DFT results

compound  space group  case  method  result  measured
PbY8In7O24  P-1  -  r²SCANh  magnetic moment per atom 0.00 μB/atom  -
LaBiO3  P4/nmm, #129  -  r²SCAN+U  cell volume per atom 17.4 Å^3/atom  -
Cu2HgSnSe2S2  C2, #5  -  DFT (r2SCAN)  cell volume per atom 22.9 Å^3/atom  -
Rb2SnO2  P212121  -  DFT (r2SCAN)  cell volume per atom 24.4 Å^3/atom  volume 24.10 Å³/atom (diffraction)
Y2NiRu  Fm-3m, #225  -  DFT (r2SCAN)  calculated energy band gap 0.00 eV  -
AgAu2TaTe4  P-42c, #112  (110) surface  r²SCAN+rVV10  γ_surf 0.53 J/m2  -
RuBi2  Pnnm, #58  -  r²SCAN+rVV10  mass per unit volume 12.11 g/cm^3; formation energy with respect to competing phases 64 meV atom⁻¹; cohesive energy (E_coh) 3.87 eV/atom; total DOS at the Fermi energy 0.07 per eV per atom  -
NbBO4  I4_1/amd, #141  (101) surface  DFT (r2SCAN)  ionization potential 7.45 eV  -
tetragonal cadmium diphosphide  -  -  r²SCAN+rVV10  modulus of rigidity (G) 29 GPa; E 77 GPa  -
W3MoGe  P4/nmm, #129  -  DFT (r2SCAN)  cell volume per atom 15.6 Å^3/atom  -
Zr3In2N2  R-3m, #166  -  hybrid DFT (HSE06)  calculated energy band gap 0.00 eV  -
Ti2FeCo3GaGe  P4/nmm, #129  (001) surface  DFT (r2SCAN)  γ_surf 2.40 J/m2  -